NiZn (C2/m) | r²SCAN | cell volume per atom: 12 Å3/atom [expt.: NiZn (Pm-3m): volume 12.30 Å³/atom (diffraction)]
rubidium hexafluorozirconate (Rb2ZrF6) (P-3m1) | r²SCAN | cell volume per atom: 17 Å3/atom [expt.: volume 17.60 Å³/atom (diffraction)]
CuPd6Se2 (Fmmm) | r²SCAN | cell volume per atom: 15 Å3/atom
FeMnSiV (F-43m) | r²SCAN | cell volume per atom: 11 Å3/atom
Br2MnO2Sn2 (C2/m) | r2SCAN+U+rVV10 | cell volume per atom: 21 Å3/atom
Ag3F6Pd (P2_1/c) | r²SCAN | cell volume per atom: 14 Å3/atom
Ga2Sc2Zn15 (R-3m) | r²SCAN | cell volume per atom: 15 Å3/atom
Bi2Sn2Sr5 (Cmce) | r2SCAN+rVV10 | cell volume per atom: 37 Å3/atom
S3Se2SnY6 (C2/m) | r²SCAN | cell volume per atom: 24 Å3/atom
CrNi3P4 (Pm) | r²SCAN | cell volume per atom: 12 Å3/atom
Au5Zr3 (P4/mmm) | r²SCAN | cell volume per atom: 19 Å3/atom
trichlorobiphenyl (C12H7Cl3) (P-1) | r2SCAN+rVV10 | cell volume per atom: 12 Å3/atom [expt.: volume 12.06 Å³/atom (90 K, diffraction)]
Ag2ErHoSe4 (Cmm2) | r²SCAN | cell volume per atom: 24 Å3/atom
Ni8P2Sc (C2/m) | r²SCAN | cell volume per atom: 12 Å3/atom
Ge3Mg2Ni2 (C2/m) | r²SCAN | cell volume per atom: 15 Å3/atom
Ni7Ga3 (C2/m) | r²SCAN | cell volume per atom: 11 Å3/atom
O8PaV2Y (I-4m2) | r²SCAN | cell volume per atom: 13 Å3/atom
K2UCl4F2 (P-1) | r2SCAN+U | cell volume per atom: 26 Å3/atom
Y2ZrAlN (P4/mmm) | r²SCAN | cell volume per atom: 20 Å3/atom
Al3Hf12Sn (P4/mmm) | r²SCAN | cell volume per atom: 20 Å3/atom
Cl4LiNa2Tl (Cmcm) | r2SCAN+rVV10 | cell volume per atom: 24 Å3/atom
Br8KSbSr2 (P2/m) | r2SCAN+rVV10 | cell volume per atom: 36 Å3/atom
AlNi3Zn2 (P4/mmm) | r²SCAN | cell volume per atom: 12 Å3/atom
C13H22N2O2 (P-1) | r2SCAN+rVV10 | cell volume per atom: 8 Å3/atom